cubic WS3 [Pm-3m] by PBEsol => calculated density 4.662 g cm⁻³, average nearest-neighbor distance 2.319 angstrom, a 4.638 angstrom, shortest interatomic distance involving W 2.319 angstrom
Au by r2SCAN => density of states within about 0.2 eV of the Fermi energy 0.263 states/eV per atom, Fermi-surface average of vF 14.48 10⁵ m/s
SiO2 [P6222] by PBEsol => volume per atom 14.0 Å³/atom; vs expt.: volume = 13.23 Å³/atom (diffraction)
orthorhombic AlIn2As2Sb [Imm2], uniaxially strained by -3% along [001], zero transverse strain by rev-vdW-DF2 => calculated Eg^dir 0.187 eV
cubic Ru2SrBaO6 [Fm-3m] by PBEsol => a 7.899 angstrom, calculated density 7.051 g cm⁻³, average nearest-neighbor distance 2.138 angstrom, shortest O–neighbor distance in the first coordination shell 1.975 angstrom, distance from oxygen to the furthest atom in its first coordination sphere 1.975 angstrom
α-Ti [P63/mmc] by PBEsol => density of states within about 0.2 eV of the Fermi energy 1.065 states/eV per atom, Fermi-surface average of vF 2.757 10⁵ m/s, direction-averaged ωp 3.971 eV, free-carrier plasma energy in the ab plane 3.939 eV, free-carrier plasma energy in the c direction 4.035 eV, mean ρ0 × λ over crystal directions 11.25 10⁻¹⁶ Ω m²; vs expt.: plasma energy = 2.52 eV (Drude fit by eye to infrared optical constants)
monoclinic PdHfSe4 [P2/m], under biaxial strain of +3% in the (100) plane, other dimensions fixed by rev-vdW-DF2 => E_strained − E_unstrained 14.25 meV atom⁻¹, ⟨σ∥⟩ (tension positive) 3.288 GPa
hexagonal AlBN2 [P-6m2], under 2 GPa pressure by HSE06@PBE => calculated VBM–CBM gap 3.66 eV
Fe2GaO4 [Imma], -0.5% biaxial strain in the (100) plane by WC (remark: doubtful) => density of states within about 0.4 eV of the Fermi energy 0.523 states/eV per atom, spin polarization around the Fermi energy 7.26 %
hexagonal Co2Si [P-62m], under 5 GPa pressure by PBE+rVV10L => density of states within about 0.2 eV of the Fermi energy 0.837 states/eV per atom, spin polarization around the Fermi energy -42.74 %, largest atomic spin magnetic moment 1.011 μ_B
orthorhombic Ga2CdSe4 [Fmm2] by PBE (remark: doubtful: it includes the strain energy of another functional's geometry) => E − E(I-4 ordering) 16.81 meV atom⁻¹
tetragonal AlGaSb2 [P-4m2] by PET-MAD-S 1.6 (machine-learned potential) => volume per atom 29.2 Å³/atom
tetragonal GaScP2O8 [P-4], -1% (001) biaxial strain by HSEsol => calculated Eg^dir 6.833 eV
tetragonal PtRuHfSi2 [I-4m2] by PET-OMat-S (machine-learned potential) => volume per atom 15.7 Å³/atom
NbMoTiVO8 [Cm] by MACE-MPA-0 (machine-learned potential) => bulk elastic modulus 144 GPa
trigonal Ga2PAs [P3m1], P3m1 atomic arrangement with 33% mixed pairs by LDA => energy relative to the P3m1 ordering with 17% unlike pairs 0.127 meV atom⁻¹
delta1-MoN, uniaxially strained by +2% along [1-100], zero transverse strain by PBEsol (remark: without LO-TO splitting) => ω_max(Γ) 493 1/cm
orthorhombic CrO3 [Ama2], +2% uniaxial strain parallel to [100] by PBE+D3(BJ) => calculated Eg^dir 2.028 eV; vs expt.: unstrained CrO3 (Ama2): optical gap = 2.0 eV (crystalline)
SnTiSe4, atomically thin sheet, +3.2% equibiaxial in-plane strain by r²SCAN+SOC => electron work function 6.12 eV
orthorhombic Sn8AgNi [C222] by PBEsol => volume per atom 23.6 Å³/atom
tetragonal LaC2 [I4/mmm], +1.6% uniaxial strain along [001] by r2SCAN => lowest zone-center optical phonon frequency (negative if imaginary) 288.8 1/cm
Ba2PbGeO6 [P4/mmm] by MACE-MPA-0 (machine-learned potential) => C44 67.66 GPa, polycrystalline Poisson's ratio ν (Hill average) 0.255, longitudinal acoustic velocity (polycrystalline average) 5.325 km s⁻¹, shear sound speed (polycrystalline) 3.056 km s⁻¹, Debye temperature from elastic constants 414.6 K
ScNbO4 [Pmn21] by MACE-MPA-0 (machine-learned potential) => Hill shear modulus 48.97 GPa, modulus of elasticity (Hill average) 126.8 GPa, polycrystalline Poisson's ratio ν (Hill average) 0.295, longitudinal acoustic velocity (polycrystalline average) 6.027 km s⁻¹, shear sound speed (polycrystalline) 3.250 km s⁻¹, Debye temperature from elastic constants 471.1 K
monoclinic Pb3Sn2SeTe4 [Cm] by HSE06@PBE => calculated VBM–CBM gap 0.48 eV